Calculated properties

MACE-MPA-0 (machine-learned potential) predicts that Co4 Ge3 Ni4 Si5 (Pm) has a GH of 75.74 GPa and a Young's modulus E in the Hill approximation of 197.3 GPa.
rigid-ion Morse (force field) predicts that Mg1 O7 Zn6 (Cm) has a GH of 36.78 GPa, a Young's modulus E in the Hill approximation of 101.8 GPa, an isotropic Poisson ratio (VRH) of 0.385, a longitudinal sound speed in the polycrystalline material of 6.052 km s⁻¹, a polycrystalline shear wave velocity of 2.622 km s⁻¹ and a Debye temperature derived from elastic moduli of 388.2 K.
PET-OMat-S (machine-learned potential) gives Al2 Ga1 P2 Sb1 (Imm2) a GH of 37.11 GPa and a Young's modulus E in the Hill approximation of 93.75 GPa.
r2SCAN+rVV10 predicts that ordered In0.75Ga0.25Sb (P-43m) has a GH of 23.68 GPa, a Young's modulus E in the Hill approximation of 60.77 GPa, an elastic modulus C11 of 68.55 GPa, an elastic modulus C12 of 35.74 GPa, an elastic modulus C44 of 30.29 GPa and an isotropic Poisson ratio (VRH) of 0.283.
SevenNet-l3i5+D3(BJ) (machine-learned potential) predicts that Al1 Ga1 In2 S6 (R3) has a GH of 21.17 GPa, a Young's modulus E in the Hill approximation of 58.56 GPa, an elastic modulus C11 of 138.4 GPa, an elastic modulus C12 of 83.28 GPa, an elastic modulus C13 of 50.31 GPa and an elastic modulus C33 of 117.3 GPa.
As measured, unstrained Cd1 S1 (P63mc) has a shear modulus of 15 GPa and a C13 of 51 GPa. As measured, unstrained Cd1 S1 (greenockite, P63mc) has a C11 of 83.1 GPa (single crystal, 298 K, constant electric field). As measured, unstrained Cd1 S1 (hexagonal, P63mc) has a Young's modulus of 42 GPa (polycrystal, 293 K) and a C12 of 54.6 GPa (single crystal, 298 K). r2SCAN meta-GGA predicts that Cd1 S1 (P6_3mc) (cell parameters taken from CdSe) has a GH of 19.19 GPa, a Young's modulus E in the Hill approximation of 48.05 GPa, an elastic modulus C11 of 59.74 GPa, an elastic modulus C12 of 21.62 GPa and an elastic modulus C13 of 15.95 GPa.
As measured, AgBr (Fm-3m) has a shear modulus of 8.8 GPa, a Young's modulus of 25.3 GPa, a C11 of 56.1 GPa (NaCl type, single crystal, 300 K, adiabatic), a C12 of 33 GPa (single crystal, 293 K, ultrasonic), a C44 of 7.28 GPa (rock salt, single crystal) and a Poisson's ratio of 0.401 (isotropic-solid value). r2SCAN+D3(BJ)+SOC gives rocksalt AgBr (initial structure: rock salt) a GH of 10.69 GPa, a Young's modulus E in the Hill approximation of 29.90 GPa, an elastic modulus C11 of 75.04 GPa, an elastic modulus C12 of 36.16 GPa, an elastic modulus C44 of 7.00 GPa and an isotropic Poisson ratio (VRH) of 0.399.
GFN1-xTB (tight binding) gives wurtzite SiGe (P63mc) a GH of 38.04 GPa, a Young's modulus E in the Hill approximation of 97.74 GPa and an energy per atom referenced to the Cm structure of 31.06 meV atom⁻¹.
WC predicts that GaAlBi2 (P-4m2) (remark: doubtful) has a GH of 19.00 GPa, a Young's modulus E in the Hill approximation of 49.76 GPa, an elastic modulus C11 of 74.80 GPa, an elastic modulus C12 of 21.05 GPa, an elastic modulus C13 of 34.66 GPa and an elastic modulus C33 of 60.75 GPa.
SevenNet-0 (machine-learned potential) predicts that Fe5Ni3 (Cmmm) has a GH of 45.93 GPa, a Young's modulus E in the Hill approximation of 126.9 GPa, an isotropic Poisson ratio (VRH) of 0.382, a longitudinal sound speed in the polycrystalline material of 5.392 km s⁻¹, a polycrystalline shear wave velocity of 2.358 km s⁻¹ and a Debye temperature derived from elastic moduli of 351.8 K.
DFT (PBE) predicts that Si5 Sn1 (P3m1) has a GH of 52.03 GPa, a Young's modulus E in the Hill approximation of 126.5 GPa, an elastic modulus C11 of 148.8 GPa, an elastic modulus C12 of 39.21 GPa, an elastic modulus C13 of 32.27 GPa and an elastic modulus C33 of 163.2 GPa.
MACE-MPA-0 (machine-learned potential) predicts that Hf2 N5 Ta1 Ti2 (Imm2) has a GH of 111.5 GPa, a Young's modulus E in the Hill approximation of 293.7 GPa, an isotropic Poisson ratio (VRH) of 0.316, a longitudinal sound speed in the polycrystalline material of 6.180 km s⁻¹, a polycrystalline shear wave velocity of 3.203 km s⁻¹ and a Debye temperature derived from elastic moduli of 483.7 K.